HfTiMo2Si8 [P2]
functional: PBEsol
V/N: 14.0 Å³/atom

C$_{7}$H$_{10}$O$_{5}$ [No. 1]
functional: BEEF-vdW
V/N: 9.1 Å³/atom
measured: volume 8.71 Å³/atom (100 K, diffraction)